First-principles data

With HSE06, we obtain for NaCaGd2Y3O5Br2Cl4 [Cm] a volume per atom of 22.4 Å^3/atom. Calculations on CeTiO4 [C2/c] with r2SCAN yield a volume per atom of 12.0 Å^3/atom. Calculations on ScOBr (scandium oxide bromide) [P4/nmm] with r2SCAN+D4 yield a volume per atom of 18.2 Å^3/atom. Experimentally, ScOBr (Pmmn) has a volume of 20.36 Å³/atom (293 K, diffraction). Calculations on Fe3GaAs2 [R-3m] with r2SCAN yield a volume per atom of 14.9 Å^3/atom. Calculations on CaGe2Bi2 [P-1] with r2SCAN yield a volume per atom of 28.0 Å^3/atom. Calculations on BaMo2O7 [P-1] with r2SCAN yield a volume per atom of 14.8 Å^3/atom. Calculations on MgNi4O8 [R-3m] with r2SCAN+U yield a volume per atom of 10.4 Å^3/atom. With r2SCAN+rVV10, we obtain for InNbRuS5 [R3m] a volume per atom of 19.8 Å^3/atom. With r2SCAN+rVV10, we obtain for K3BiCd2O6 [C2/m] a volume per atom of 15.0 Å^3/atom. Calculations on ScSbF6 [Cc] with r2SCAN+rVV10 yield a volume per atom of 15.0 Å^3/atom. With r2SCAN+U+rVV10, we obtain for Cu2OF2 [C2/c] a volume per atom of 11.0 Å^3/atom. Calculations on Ag3Sn5Bi2 [P-3m1] with r2SCAN+rVV10 yield a volume per atom of 29.6 Å^3/atom. Calculations on Pd2ZrO6 [Pca21] (NM calculation) with r2SCAN+U yield a volume per atom of 10.9 Å^3/atom. With r2SCAN+U, we obtain for SrBiCdFeO6 [Pc] a volume per atom of 12.7 Å^3/atom. With r2SCAN, we obtain for InMoN2 [P-3] a volume per atom of 12.6 Å^3/atom. With r2SCAN, we obtain for Mn8Si [I4/mmm] a volume per atom of 13.3 Å^3/atom.